[DFT-r2SCAN] copper arsenide Cu₁₉As₂ (space group P-3): bulk modulus B_0 = 151 GPa
[DFT-r2SCAN] intermetallic Mn₃Al (space group I4/mmm): bulk modulus B_0 = 100 GPa
[DFT-PBEsol] MgRhAl (space group Imm2): bulk modulus B_0 = 99 GPa
[DFT-r2SCAN] AlAsO₄ (space group C222₁): bulk modulus B_0 = 15 GPa; vs experiment: AlAsO4 (trigonal, P3121): bulk modulus = 36 GPa
[DFT-r2SCAN] NiGe2O6 (space group P42/mnm): bulk modulus B_0 = 251 GPa
[DFT (LDA)] indium gallium oxide InGaO₃ (space group Pnma): bulk modulus B_0 = 209 GPa
[DFT-r2SCAN] intermetallic CoNiPt₂ (space group P4/mmm): bulk modulus B_0 = 226 GPa
[DFT-r2SCAN] Sn7Ge9O24 (space group R3): bulk modulus B_0 = 36 GPa
[DFT-r2SCAN] Ba₃PtZrSe₃S₃ (space group Cc): bulk modulus B_0 = 42 GPa
[r2SCAN+U] Ba₄Mn₄MoO₃(PO₄)(P₂O₇)₃ (space group P1): bulk modulus B_0 = 59 GPa
[DFT-r2SCAN] scandium hafnium platinum germanide ScHf₆Pt₇Ge₇ (space group Imm2): bulk modulus B_0 = 158 GPa
[DFT-r2SCAN] sodium cobalt titanium oxide NaCoTiO₄ (space group P2₁/m): bulk modulus B_0 = 91 GPa
[DFT-PBEsol] yttrium niobium oxide YNb₃O₆ (space group Cm): bulk modulus B_0 = 172 GPa
[DFT-r2SCAN] Y₃CuSiS₇ (space group P6₃): bulk modulus B_0 = 73 GPa
[DFT-r2SCAN] indium molybdenum nitride In₁₈MoN₂₀ (space group Pmn2₁): bulk modulus B_0 = 127 GPa
[r2SCAN+rVV10] CdZn₂MnN₁₆H₃₂Cl₈ (space group P2/m): bulk modulus B_0 = 30 GPa
[DFT-r2SCAN] Rb₃Pd₉Ge₄Si₂ (space group Cm): bulk modulus B_0 = 90 GPa
[DFT-r2SCAN] calcium yttrium copper sulfide Ca₂YCuS₄ (space group Pnma): bulk modulus B_0 = 60 GPa
[DFT-r2SCAN] zirconium titanium nitride Zr₃TiN₅ (space group Cm): bulk modulus B_0 = 214 GPa
[DFT-r2SCAN] CaPt2Al2 (space group I4/mmm): bulk modulus B_0 = 111 GPa
[r2SCAN+rVV10] K2PbSnBr2Cl4 (space group P21/c): bulk modulus B_0 = 19 GPa
[DFT-r2SCAN] MgFe2O4 (space group C2221): bulk modulus B_0 = 183 GPa; vs experiment: MgFe2O4 (inverse spinel, Fd-3m): bulk modulus = 182 GPa (powder)
[DFT-PBEsol] Ni₂GeSi (space group P2₁/m): bulk modulus B_0 = 168 GPa
[DFT-r2SCAN] manganese niobium nitride MnNb₃₅N₁₈ (space group Cm): bulk modulus B_0 = 263 GPa